First-principles data

GGA-PBEsol gives ordered Cd0.25Zn0.75S (Amm2) (-1.6% biaxial strain in the (001) plane) (remark: without LO-TO splitting) a highest optical phonon frequency at Γ of 337 1/cm. r²SCAN gives BaSn2Te3 (C2/c) (remark: without LO-TO splitting) a highest optical phonon frequency at Γ of 151 1/cm. When unstrained AgAlO2 (3-layer polytype, R-3m) is measured, the highest zone-centre phonon is 711 cm⁻¹ (powder, Raman). r²SCAN predicts that delafossite AgAlO2 (R-3m) (-0.8% biaxial strain in the (0001) plane) (remark: without LO-TO splitting) has a highest optical phonon frequency at Γ of 719 1/cm. GGA-PBEsol predicts that TiPd2 (I4/mmm) (-1% uniaxial strain along [001]) (remark: without LO-TO splitting) has a highest optical phonon frequency at Γ of 217 1/cm. GGA-PBEsol predicts that CsK2InCl6 (R3) (remark: without LO-TO splitting) has a highest optical phonon frequency at Γ of 261 1/cm. SevenNet-0 (machine-learned potential) gives BaAuAl2Ge (I4mm) (remark: without LO-TO splitting) a highest optical phonon frequency at Γ of 251 1/cm. MACE-MPA-0+D3(BJ) (machine-learned potential) gives InPS3 (Cmc21) (remark: without LO-TO splitting) a highest optical phonon frequency at Γ of 387 1/cm. LDA predicts that BiSCl (P3m1) (on the lattice of BiSBr) (remark: without LO-TO splitting) has a highest optical phonon frequency at Γ of 263 1/cm.